compound; space group; case; method; remark; result; observed
rhombohedral CoNiSi4; No. 166; -; WC; -; DOS within ~0.2 eV of EF 0.183 states/eV per atom; -
orthorhombic MoCr2Sn6; No. 21; -; GGA-PBE; "not the ground state; doubtful"; net magnetization 0.57 μ_B/atom; -
Ta4Nb2N3; Cm; +1% biaxial strain in the (001) plane; PET-OMat-S (machine-learned potential); -; "energy relative to the unstrained structure 2.992 meV/atom; average in-plane normal stress (+ tensile, − compressive) 3.520 GPa"; -
orthorhombic In3GaP4; No. 47; under 3 GPa; GGA-PBEsol; -; mean atomic volume 19.0 Å³ per atom; -
orthorhombic SnTeO4; No. 65; -; GGA-PBE; -; electron effective mass 0.42 m_e; -
orthorhombic FePdNi2; No. 25; +2.25% [010]/[100] shear strain; PET-OMat-S (machine-learned potential); -; "energy relative to the unstrained structure 2.191 meV/atom; tangential stress 2.551 GPa"; -
TiSe2; -; 2D form; r²SCAN; doubtful; WF 5.42 eV; -
orthorhombic TaNbN2; No. 38; Amm2-ordered, unlike-pair fraction 42%; r²SCAN; -; DOS within ~0.4 eV of EF 0.070 states/eV per atom; -
MnB2VO6; R-3; +1.12% shear strain between [11-20] and [1-100]; GGA-PBEsol; -; "average nearest-neighbor distance 1.510 Å; minimum distance from B to its nearest neighbors 1.382 Å; d_max from B to its first coordination shell 1.384 Å"; -
tetragonal Ge3C; No. 115; -1% uniaxial strain parallel to [100]; GGA-PBE; -; "lattice constant c 5.310 Å; density 5.452 g cm⁻³; average nearest-neighbor distance 2.186 Å; minimum distance from C to its nearest neighbors 2.112 Å; d_max from C to its first coordination shell 2.125 Å; ⟨ε⊥⟩ 0.296 %"; -
rhombohedral Al2O3; No. 160; +0.75% uniaxial strain parallel to [11-20]; HSE06@PBE; -; calculated lowest direct band-gap energy E_dir 5.726 eV; unstrained Al2O3 (sapphire, R-3c): band gap = 9.0 eV
HfSnO4; Pmmn; at 8 GPa; LDA+U; -; mean atomic volume 10.6 Å³ per atom; -
monoclinic PtP2; No. 15; -; TPSS; doubtful: the gap is so narrow that the bands may be crossed or inverted; calculated lowest direct band-gap energy E_dir 0.282 eV; -
glaserite-type K3NaCr2O8; -; +2% uniaxial strain parallel to [0001]; GGA-PBEsol; without LO-TO splitting; highest Γ-point phonon frequency 980 cm^-1; unstrained K3NaCr2O8 (P-3m1): highest zone-centre phonon = 943.5 cm⁻¹ (powder, 297 K, infrared absorption)
In2BAlN4; Pm; -; PET-OMAD-S (machine-learned potential); -; mean atomic volume 11.7 Å³ per atom; -
orthorhombic In4NAs3; No. 25; (010)-plane biaxial strain: +2%; GGA-PBE; -; calculated band gap Eg 0.00 eV; -